DFT results

Compound, Symmetry, Case, experiment, Method, Remark, Result
Sr6Lu17AgO32, P1, -, -, HSE06, -, calculated band gap 4.78 eV
LiAgI2, I41/amd, -, -, HSE06, -, calculated band gap 2.47 eV
ScCoIr2B2, Cmmm, -, -, r2SCAN, -, volume 11.8 Å³/atom
iron oxyfluoride, Cmcm, -, "FeOF (P42/mnm): ordered moment 4.8 μB (for Fe, 4.2 K)", r2SCAN+U, -, largest atomic moment 3.97 μB; magnetisation 0.00 T; lead of parallel spins over the best other order -242.9 meV per magnetic atom
BaMg2Sb2, P-3m1, -, -, rev-vdW-DF2, -, formation energy -0.82 eV/atom
Ti2Al5Si, P-4m2, -, -, r2SCAN, -, bulk modulus 121 GPa
CrVO3, Pnma, -, -, r2SCAN+U, -, density 5.22 g/cm³
LiBeAs, R3m, -, "LiBeAs (ZrSiS type, P4/nmm): density 3.41 g/cm³ (single crystal)", r2SCAN, -, density 3.65 g/cm³; energy above competing phases 51 meV/atom; cohesive energy 3.28 eV/atom
(C2N4Cl2)(Cl2), P-1, -, -, HSE06, -, calculated least direct gap 2.92 eV
zabuyelite (lithium carbonate), C2/c, -, volume 9.74 Å³/atom (diffraction), PBE, -, volume 10.1 Å³/atom
ZrIBr, P21/m, -, -, r2SCAN+rVV10, -, density 5.72 g/cm³; cohesive energy 4.22 eV/atom
TaW5B2H, Amm2, -, -, r2SCAN, -, magnetic moment 0.00 μB/atom
RbPb2Br5, I4/mcm, -, -, PBE, -, magnetic moment 0.00 μB/atom
BeGeN2, Pm, -, -, HSE06, -, formation energy -0.69 eV/atom
Ca2Pd2In, C2/c, -, -, r2SCAN, -, volume 22.9 Å³/atom
CdGeO3 ilmenite, R-3, -, -, r2SCANh, -, calculated band gap 3.25 eV
K2Ca3Ge8, P1, -, -, r2SCAN, -, volume 28.0 Å³/atom
SrZnIn, P-6m2, -, -, r2SCAN, -, density 5.39 g/cm³; cohesive energy 2.32 eV/atom; states at Fermi level 0.45 per eV per atom
sodium manganese dioxide, Pmmn, -, -, r2SCAN+U, -, bulk modulus 104 GPa
cesium lead chloride, P63mc, -, CsPbCl3 (Pm-3m): volume 35.22 Å³/atom (diffraction), r2SCAN+rVV10, -, volume 34.7 Å³/atom
aluminum oxybromide, Pmmn, -, -, PBE, -, density 3.57 g/cm³; energy above competing phases 52 meV/atom; cohesive energy 4.75 eV/atom
barium tellurate, I41/a, -, -, r2SCAN, -, density 5.34 g/cm³; energy above competing phases 56 meV/atom; cohesive energy 4.50 eV/atom
Mn2CrCl6, C2/m, -, -, r2SCAN+U, the magnetic order is undecided, largest atomic moment 4.47 μB; magnetisation 0.32 T; lead of parallel spins over the best other order -2 meV per magnetic atom
AgMg3AlS5, Cm, -, -, HSE06, -, calculated least direct gap 2.56 eV; density 3.49 g/cm³
InCrO3, R3c, start: HSE06, -, spin-polarised G0W0@HSE06 (with PBE+U's spin-orbit coupling added), -, band gap by G0W0 from HSE06 with spin-orbit coupling 3.81 eV; splitting of the conduction edge between the spins by G0W0 from HSE06 with spin-orbit coupling 0.08 eV; margin from the conduction edge up to the lowest empty d level by G0W0 from HSE06 with spin-orbit coupling 0.90 eV
manganese tungstate, P2/c, -, density 7.18 g/cm³ (huebnerite), r2SCAN+rVV10, -, density 7.44 g/cm³; energy above competing phases -101 meV/atom; cohesive energy 6.22 eV/atom
MnOF, C2/m, -, -, r2SCAN+U, -, magnetic moment 0.00 μB/atom
LiHgVO4, Cmcm, -, -, r2SCAN, -, volume 13.1 Å³/atom
PdCuAu2, P4/nmm, -, -, r2SCAN, -, density 14.99 g/cm³; energy above competing phases 66 meV/atom; cohesive energy 3.74 eV/atom; states at Fermi level 0.30 per eV per atom
Fe3Os3Ga2, P-4m2, -, -, r2SCAN, -, largest atomic moment 2.91 μB; magnetisation 1.03 T; size of the spin polarisation at Fermi level 23 %; lead of parallel spins over the best other order 15 meV per magnetic atom
rock-salt indium nitride, Fm-3m, -, "InN (wurtzite, P63mc): density 6.88 g/cm³ (300 K)", r2SCAN, -, density 8.48 g/cm³; energy above competing phases 171 meV/atom
Cr3O8, P-1, -, -, PBE+U, -, calculated band gap 0.52 eV